AlCu (P-6m2) by DFT (PBEsol) => resistivity from phonons at 300 K (in the basal plane) 7.951 μΩ cm, resistivity from phonons at 300 K (along c) 7.064 μΩ cm, electron-phonon coupling constant λ 0.246, electrons' mean free path at 300 K 19.00 nm; vs experimental value: AlCu (body-centered orthorhombic): resistivity = 11.4 μΩ cm
O₂Ru (No. 136) by DFT (PBEsol) => resistivity from phonons at 300 K (in the basal plane) 39.19 μΩ cm, resistivity from phonons at 300 K (along c) 40.62 μΩ cm, electron-phonon coupling constant λ 0.930, electrons' mean free path at 300 K 4.365 nm; vs experimental value: resistivity = 35 μΩ cm (rutile, 300 K), resistivity = 36 μΩ cm (along c, 295 K, AC four-probe)
alpha-Hf by DFT (r2SCAN) => resistivity from phonons at 300 K (in the basal plane) 27.82 μΩ cm, resistivity from phonons at 300 K (along c) 26.42 μΩ cm, electron-phonon coupling constant λ 0.383, electrons' mean free path at 300 K 5.530 nm; vs experimental value: resistivity = 32 μΩ cm (hexagonal, single crystal, in the basal plane, 273 K), resistivity = 32.7 μΩ cm (hexagonal, single crystal, along c, 273 K), electron–phonon coupling constant = 0.34 (by McMillan's formula)
B11 AgTi (No. 129) by DFT (PBEsol) => resistivity from phonons at 300 K (in the basal plane) 8.811 μΩ cm, resistivity from phonons at 300 K (along c) 14.46 μΩ cm, electrons' mean free path at 300 K 19.79 nm
Ti2AlN (P63/mmc), -2.4% biaxial strain in the (0001) plane by DFT (PBEsol) => resistivity from phonons at 300 K (in the basal plane) 14.72 μΩ cm, resistivity from phonons at 300 K (along c) 21.56 μΩ cm, electron-phonon coupling constant λ 0.244, electrons' mean free path at 300 K 9.287 nm; vs experimental value: unstrained Ti2AlN (MAX phase, P63/mmc): resistivity = 35.002 μΩ cm (polycrystal, conductivity of a pellet); unstrained Ti2AlN (P63/mmc): resistivity = 34.3 μΩ cm (300 K, residual resistivity ratio 2.8)
B₂Zr (No. 191), keeping the TiB₂ lattice by DFT (r2SCAN) => resistivity from phonons at 300 K (in the basal plane) 2.458 μΩ cm, resistivity from phonons at 300 K (along c) 3.158 μΩ cm, electron-phonon coupling constant λ 0.102, electrons' mean free path at 300 K 84.93 nm; vs experimental value: unstrained B2Zr (AlB2 type, P6/mmm): resistivity = 9.2 μΩ cm (293 K); unstrained B2Zr (hexagonal, P6/mmm): resistivity = 9.2 μΩ cm
Ag₂AlTi (No. 99), keeping the TiCu₂Al lattice by DFT (r2SCAN) => resistivity from phonons at 300 K (in the basal plane) 12.57 μΩ cm, resistivity from phonons at 300 K (along c) 16.07 μΩ cm, electron-phonon coupling constant λ 0.339, electrons' mean free path at 300 K 8.924 nm
Ba (Im-3m), +1.2% uniaxial strain along [111] by DFT (PBEsol) => resistivity from phonons at 300 K (in the basal plane) 30.71 μΩ cm, resistivity from phonons at 300 K (along c) 30.13 μΩ cm, electron-phonon coupling constant λ 0.268, electrons' mean free path at 300 K 9.569 nm; vs experimental value: unstrained Ba (Im-3m): resistivity = 36 μΩ cm (293 K)
fcc Ir (Fm-3m), -1.5% biaxial strain in the (001) plane by DFT (PBEsol) => resistivity from phonons at 300 K (in the basal plane) 4.082 μΩ cm, resistivity from phonons at 300 K (along c) 3.912 μΩ cm, electron-phonon coupling constant λ 0.384, electrons' mean free path at 300 K 9.704 nm; vs experimental value: unstrained Ir (cubic, Fm-3m): resistivity = 4.7 μΩ cm (273 K); unstrained Ir (fcc, Fm-3m): resistivity = 4.7 μΩ cm (298 K), electron–phonon coupling constant = 0.35
alpha-Zr, biaxial ε_∥ = +1%, (0001) plane by DFT (r2SCAN) => resistivity from phonons at 300 K (in the basal plane) 49.03 μΩ cm, resistivity from phonons at 300 K (along c) 42.41 μΩ cm, electron-phonon coupling constant λ 0.580, electrons' mean free path at 300 K 3.577 nm; vs experimental value: Zr (hcp, P63/mmc): electron–phonon coupling constant = 0.41 (by McMillan's formula, Coulomb pseudopotential taken as 0.13); unstrained Zr (P63/mmc): resistivity = 42.9 μΩ cm (298 K); unstrained Zr (hcp, P63/mmc): resistivity = 40.5 μΩ cm (273 K)
C₂HfMoV (No. 160), keeping the TiVMoC₂ lattice by DFT (PBEsol) => resistivity from phonons at 300 K (in the basal plane) 18.10 μΩ cm, resistivity from phonons at 300 K (along c) 18.81 μΩ cm, electron-phonon coupling constant λ 0.341, electrons' mean free path at 300 K 8.940 nm
MoN₂W (No. 187), keeping the TiMoN₂ lattice by DFT (r2SCAN) => resistivity from phonons at 300 K (in the basal plane) 31.66 μΩ cm, resistivity from phonons at 300 K (along c) 20.96 μΩ cm, electron-phonon coupling constant λ 1.621, electrons' mean free path at 300 K 2.283 nm
Lu (No. 194) by DFT (r2SCAN) => resistivity from phonons at 300 K (in the basal plane) 73.48 μΩ cm, resistivity from phonons at 300 K (along c) 32.26 μΩ cm, electron-phonon coupling constant λ 0.659, electrons' mean free path at 300 K 2.266 nm; vs experimental value: resistivity = 76.6 μΩ cm (in the basal plane, 295 K, handbook value), resistivity = 34.7 μΩ cm (along c, 295 K, handbook value), electron–phonon coupling constant = 0.31
Os (No. 194), under 3 GPa pressure by DFT (PBEsol) => resistivity from phonons at 300 K (in the basal plane) 7.760 μΩ cm, resistivity from phonons at 300 K (along c) 5.210 μΩ cm, electron-phonon coupling constant λ 0.405, electrons' mean free path at 300 K 8.950 nm; vs experimental value: Os (P63/mmc) at ambient pressure: electron–phonon coupling constant = 0.39 (by McMillan's formula, from Tc and Debye temperature, mu* = 0.13); Os (hcp, P63/mmc) at ambient pressure: resistivity = 9.09 μΩ cm (295 K), resistivity = 9.5 μΩ cm (273 K)
3R-CaSi2 (R-3m) by DFT (r2SCAN) (remark: doubtful) => resistivity from phonons at 300 K (in the basal plane) 49.86 μΩ cm, resistivity from phonons at 300 K (along c) 33.18 μΩ cm, electron-phonon coupling constant λ 0.156, electrons' mean free path at 300 K 15.19 nm; vs experimental value: resistivity = 33.2 μΩ cm (3-layer polytype, polycrystal, 273 K)
NiSi2 (Fm-3m), -0.75% uniaxial strain along [001] by DFT (PBEsol) => resistivity from phonons at 300 K (in the basal plane) 10.99 μΩ cm, resistivity from phonons at 300 K (along c) 11.41 μΩ cm, electron-phonon coupling constant λ 0.272, electrons' mean free path at 300 K 13.30 nm; vs experimental value: unstrained NiSi2 (Fm-3m): resistivity = 50 μΩ cm (approximate value, silicide formed at 750 C), resistivity = 50 μΩ cm
hexagonal B₂Mg by DFT (PBEsol) (remark: doubtful) => resistivity from phonons at 300 K (in the basal plane) 6.005 μΩ cm, resistivity from phonons at 300 K (along c) 5.633 μΩ cm, electron-phonon coupling constant λ 0.599; vs experimental value: resistivity = 9.6 μΩ cm (polycrystal, 300 K), resistivity = 10 μΩ cm (AlB2 type, 300 K, clean sample), electron–phonon coupling constant = 0.9 (by McMillan's formula, from measured Tc and average phonon energy, mu* = 0.1 assumed)
AuIn2 (Fm-3m), +1% uniaxial strain along [001] by DFT (PBEsol) => resistivity from phonons at 300 K (in the basal plane) 7.908 μΩ cm, resistivity from phonons at 300 K (along c) 7.646 μΩ cm, electron-phonon coupling constant λ 0.396, electrons' mean free path at 300 K 15.24 nm; vs experimental value: unstrained AuIn2 (Fm-3m): resistivity = 6.3 μΩ cm (273 K)
Be (No. 194) by DFT (PBEsol) (remark: doubtful) => resistivity from phonons at 300 K (in the basal plane) 3.112 μΩ cm; vs experimental value: resistivity = 3.21 μΩ cm (in the basal plane, 293 K, critical evaluation of published data)
γ-AlTi (No. 123), under 2 GPa pressure by DFT (r2SCAN) => resistivity from phonons at 300 K (in the basal plane) 14.02 μΩ cm, resistivity from phonons at 300 K (along c) 25.38 μΩ cm, electron-phonon coupling constant λ 0.382, electrons' mean free path at 300 K 6.277 nm; vs experimental value: AlTi (phase not stated) at ambient pressure: resistivity = 48.5 μΩ cm (fused sample)
MoTa (No. 129) by DFT (PBEsol) => resistivity from phonons at 300 K (in the basal plane) 4.961 μΩ cm, resistivity from phonons at 300 K (along c) 5.734 μΩ cm, electron-phonon coupling constant λ 0.284, electrons' mean free path at 300 K 14.70 nm
Ru2CuNi (P3m1), on the lattice of Ru2IrNi by DFT (PBEsol) => resistivity from phonons at 300 K (in the basal plane) 16.98 μΩ cm, resistivity from phonons at 300 K (along c) 21.60 μΩ cm, electron-phonon coupling constant λ 0.403, electrons' mean free path at 300 K 4.799 nm
Cu₂SbSn (No. 187) by DFT (r2SCAN) => resistivity from phonons at 300 K (in the basal plane) 9.358 μΩ cm, resistivity from phonons at 300 K (along c) 12.83 μΩ cm, electron-phonon coupling constant λ 0.448, electrons' mean free path at 300 K 10.55 nm
L1₁-ordered CuPt by DFT (PBEsol) => resistivity from phonons at 300 K (in the basal plane) 2.710 μΩ cm, resistivity from phonons at 300 K (along c) 4.879 μΩ cm, electron-phonon coupling constant λ 0.143, electrons' mean free path at 300 K 28.50 nm